crystal & space group & system & method & Poisson's ratio (Hill average) & longitudinal speed of sound in a polycrystal [km/s] & transverse speed of sound in a polycrystal [km/s] & elastic Debye temperature [K] & observed \\
\hline
AlSb (aluminum antimonide) & - & pressure: 4 GPa & PBEsol & 0.319 & 4.922 & 2.539 & 281.0 & AlSb (F-43m) at ambient pressure: Poisson's ratio 0.268 (isotropic average of measured elastic constants), longitudinal speed of sound 4.91 km/s, transverse speed of sound 2.84 km/s, Debye temperature 292 K (referred to 0 K) \\
rocksalt rubidium chloride & - & pressure: 1 GPa & PBEsol & 0.316 & 3.337 & 1.732 & 179.7 & RbCl (Fm-3m) at ambient pressure: longitudinal speed of sound 3.077 km/s (isotropic speed); RbCl (NaCl structure, Fm-3m) at ambient pressure: Poisson's ratio 0.298 (polycrystal, 298 K, Voigt-Reuss-Hill average of single-crystal constants, from single-crystal elastic constants); RbCl (rock salt, Fm-3m) at ambient pressure: transverse speed of sound 1.643 km/s (295 K, Hill average from single-crystal stiffnesses, ultrasonic pulse); RbCl (rocksalt, Fm-3m) at ambient pressure: Debye temperature 169 K (from elastic constants, zero-temperature value from experimental elastic constants) \\
rocksalt strontium selenide & - & - & PBEsol & 0.239 & 4.288 & 2.513 & 268.0 & - \\
Cr3Si-type Nb$_3$Sb & - & - & PBEsol & 0.294 & 5.769 & 3.115 & 395.4 & Debye temperature 345 K (by calorimetry) \\
Rh (metallic rhodium) & - & - & PBEsol & 0.254 & 6.466 & 3.716 & 516.0 & Poisson's ratio 0.26 (polycrystal, 295 K), longitudinal speed of sound 6194 m/s (fcc), transverse speed of sound 3.64 km/s (polycrystal), Debye temperature 500 K (calorimetric, low-temperature heat capacity) \\
diamond-cubic Ge & Fd-3m & - & PBEsol & 0.212 & 4.986 & 3.013 & 349.5 & Poisson's ratio 0.278 (close to -s12/s11, cube-axis value), longitudinal speed of sound 5400 m/s, or 5.4 km/s, transverse speed of sound 3.2 km/s (cubic), Debye temperature 366 K \\
rock-salt PbSe & Fm-3m & - & PBEsol & 0.263 & 3.358 & 1.904 & 206.5 & Poisson's ratio 0.27 (polycrystal), longitudinal speed of sound 3220 m/s (NaCl type), transverse speed of sound 1760 m/s (NaCl type), Debye temperature 156 K (0 K) \\
ZnTe (zinc telluride) & - & pressure: 4 GPa & PBEsol & 0.343 & 4.065 & 1.987 & 223.9 & ZnTe (F-43m) at ambient pressure: Poisson's ratio 0.3, longitudinal speed of sound 3.8 km/s (298 K); ZnTe (zincblende, F-43m) at ambient pressure: Debye temperature 223 K (from elastic constants, low-temperature limit) \\
rock-salt ZnO & Fm-3m & - & PBEsol & 0.336 & 6.367 & 3.167 & 495.1 & ZnO (P63mc): Poisson's ratio 0.34, longitudinal speed of sound 6340 m/s; ZnO (wurtzite, P63mc): transverse speed of sound 2945 m/s, Debye temperature 416 K (extrapolated to 0 K) \\
ZnSe (zinc(II) selenide) & - & pressure: 2 GPa & PBEsol & 0.330 & 4.521 & 2.275 & 272.4 & ZnSe (F-43m) at ambient pressure: longitudinal speed of sound 4.27 km/s (298 K), transverse speed of sound 2.46 km/s, Debye temperature 271.7 K (calorimetric, extrapolated to 0 K); ZnSe (sphalerite, F-43m) at ambient pressure: Poisson's ratio 0.28 (CVD material) \\
vacancy-ordered double perovskite cesium hexachlorotungstate(IV) & Fm-3m & - & PBEsol & 0.280 & 2.226 & 1.230 & 132.9 & - \\
AlCuRh$_2$ & Pmm2 & - & PBEsol & 0.315 & 5.967 & 3.102 & 438.6 & - \\